DFT-r2SCAN run on Tl2MgNiGaAl9F36 (P-1) (remark: the magnetic order is undecided) finished: maximum atomic magnetic moment μ_max = 1.73 Bohr magnetons, magnetic polarization J = 0.04 T, ferromagnetic stabilization energy relative to the lowest competing magnetic order = 0.0 meV per magnetic atom
r2SCAN+U run on MgCo(CO3)2 (R-3) (remark: the magnetic order is undecided) finished: maximum atomic magnetic moment μ_max = 2.65 Bohr magnetons, magnetic polarization J = 0.38 T, ferromagnetic stabilization energy relative to the lowest competing magnetic order = 0.0 meV per magnetic atom
r2SCAN+U run on MnO2 (manganese(IV) oxide) (Pa-3) finished: maximum atomic magnetic moment μ_max = 2.63 Bohr magnetons, magnetic polarization J = 0.00 T, ferromagnetic stabilization energy relative to the lowest competing magnetic order = -26 meV per magnetic atom [measured: MnO2 (rutile, P42/mnm): ordered moment 2.34 μB (for Mn, neutron scattering)]
DFT-r2SCAN run on CePd3Se4 (Pm-3n) (remark: the magnetic order is undecided) finished: maximum atomic magnetic moment μ_max = 0.92 Bohr magnetons, magnetic polarization J = 0.06 T, unsigned degree of spin polarisation at E_F = 26 %, ferromagnetic stabilization energy relative to the lowest competing magnetic order = 2 meV per magnetic atom
DFT-r2SCAN run on LiBaN2 (Amm2) finished: maximum atomic magnetic moment μ_max = 0.27 Bohr magnetons, magnetic polarization J = 0.00 T, ferromagnetic stabilization energy relative to the lowest competing magnetic order = -32 meV per magnetic atom
DFT-r2SCAN run on TiNbVO6 (P21) (remark: the magnetic order is undecided) finished: maximum atomic magnetic moment μ_max = 1.45 Bohr magnetons, magnetic polarization J = 0.24 T, ferromagnetic stabilization energy relative to the lowest competing magnetic order = -1 meV per magnetic atom
r2SCAN+U run on LiCr(SeO3)2 (P3) (remark: the magnetic order is undecided) finished: maximum atomic magnetic moment μ_max = 2.43 Bohr magnetons, magnetic polarization J = 0.09 T, ferromagnetic stabilization energy relative to the lowest competing magnetic order = -2 meV per magnetic atom
DFT-r2SCAN run on Cr2SiO5 (I4_1/amd) finished: maximum atomic magnetic moment μ_max = 2.37 Bohr magnetons, magnetic polarization J = 0.00 T, ferromagnetic stabilization energy relative to the lowest competing magnetic order = -95 meV per magnetic atom
r2SCAN+U run on Cr3O5 (P-1) finished: maximum atomic magnetic moment μ_max = 2.41 Bohr magnetons, magnetic polarization J = 0.00 T, ferromagnetic stabilization energy relative to the lowest competing magnetic order = -12 meV per magnetic atom
DFT-r2SCAN run on VGe (Pnma) finished: maximum atomic magnetic moment μ_max = 1.48 Bohr magnetons, magnetic polarization J = 0.00 T, unsigned degree of spin polarisation at E_F = 0.00 %, ferromagnetic stabilization energy relative to the lowest competing magnetic order = -82 meV per magnetic atom
DFT-r2SCAN run on SiB2S3 (R-3m) (remark: the magnetic order is undecided) finished: maximum atomic magnetic moment μ_max = 0.04 Bohr magnetons, magnetic polarization J = 0.02 T, unsigned degree of spin polarisation at E_F = 41 %, ferromagnetic stabilization energy relative to the lowest competing magnetic order = 0.0 meV per magnetic atom
DFT-r2SCAN run on Mn4AsTe3 (P-43m) finished: maximum atomic magnetic moment μ_max = 4.18 Bohr magnetons, magnetic polarization J = 0.00 T, unsigned degree of spin polarisation at E_F = 0.00 %, ferromagnetic stabilization energy relative to the lowest competing magnetic order = -30 meV per magnetic atom
r2SCAN+U run on 2H-copper(I) chromite finished: maximum atomic magnetic moment μ_max = 2.44 Bohr magnetons, magnetic polarization J = 0.00 T, ferromagnetic stabilization energy relative to the lowest competing magnetic order = -7 meV per magnetic atom [measured: CuCrO2 (R-3m): ordered moment 2.8 μB (for Cr, give or take 0.2, the largest moment of an elliptical helix, at 5 K, by neutron diffraction, on a single crystal)]
DFT-r2SCAN run on CrHf2Ge2TaN8 (P2221) finished: maximum atomic magnetic moment μ_max = 2.29 Bohr magnetons, magnetic polarization J = 0.00 T, ferromagnetic stabilization energy relative to the lowest competing magnetic order = -25 meV per magnetic atom
r2SCAN+rVV10 run on CoFeO2(OH)2 (C2/m) finished: maximum atomic magnetic moment μ_max = 3.91 Bohr magnetons, magnetic polarization J = 0.00 T, ferromagnetic stabilization energy relative to the lowest competing magnetic order = -16 meV per magnetic atom
r2SCAN+rVV10 run on Hf4TaReTe4 (Cmmm) (remark: the magnetic order is undecided) finished: maximum atomic magnetic moment μ_max = 0.11 Bohr magnetons, magnetic polarization J = 0.01 T, unsigned degree of spin polarisation at E_F = 15 %, ferromagnetic stabilization energy relative to the lowest competing magnetic order = 0.0 meV per magnetic atom
DFT-r2SCAN run on gamma-nickel(II) orthosilicate finished: maximum atomic magnetic moment μ_max = 1.65 Bohr magnetons, magnetic polarization J = 0.00 T, ferromagnetic stabilization energy relative to the lowest competing magnetic order = -4 meV per magnetic atom [measured: Ni2SiO4 (Pnma): ordered moment 2.08 μB (for Ni, the larger of two sites' moments, at 2 K, by neutron diffraction, on a powder)]
r2SCAN+rVV10 run on MgAl8NO13F3 (P-1) (remark: the magnetic order is undecided) finished: maximum atomic magnetic moment μ_max = 0.10 Bohr magnetons, magnetic polarization J = 0.04 T, unsigned degree of spin polarisation at E_F = 59 %
DFT-HSE06 run on Mg2Mn3O8 (R-3m) (remark: the magnetic order is undecided) finished: maximum atomic magnetic moment μ_max = 2.62 Bohr magnetons, magnetic polarization J = 0.80 T
DFT-r2SCAN run on Nd7Ru8O24 (Pm) (remark: 4f moments left out) finished: maximum atomic magnetic moment μ_max = 0.81 Bohr magnetons, magnetic polarization J = 0.27 T, unsigned degree of spin polarisation at E_F = 100 %, ferromagnetic stabilization energy relative to the lowest competing magnetic order = 7 meV per magnetic atom
DFT-r2SCAN run on LiNi2O4 (Fd-3m) (remark: the magnetic order is undecided) finished: maximum atomic magnetic moment μ_max = 0.49 Bohr magnetons, magnetic polarization J = 0.00 T, unsigned degree of spin polarisation at E_F = 0.00 %
DFT-r2SCAN run on Ta7Co8AlGe8 (F-43m) finished: maximum atomic magnetic moment μ_max = 0.20 Bohr magnetons, magnetic polarization J = 0.05 T, unsigned degree of spin polarisation at E_F = 32 %, ferromagnetic stabilization energy relative to the lowest competing magnetic order = 7.2 meV per magnetic atom
DFT-r2SCAN run on Fe2PdPt (P4/mmm) finished: maximum atomic magnetic moment μ_max = 3.28 Bohr magnetons, magnetic polarization J = 1.50 T, unsigned degree of spin polarisation at E_F = 63 %, ferromagnetic stabilization energy relative to the lowest competing magnetic order = 59 meV per magnetic atom
DFT-r2SCAN run on Fe3CoAs4 (Pm) (remark: the magnetic order is undecided) finished: maximum atomic magnetic moment μ_max = 2.24 Bohr magnetons, magnetic polarization J = 0.00 T, unsigned degree of spin polarisation at E_F = 0.00 %, ferromagnetic stabilization energy relative to the lowest competing magnetic order = -109 meV per magnetic atom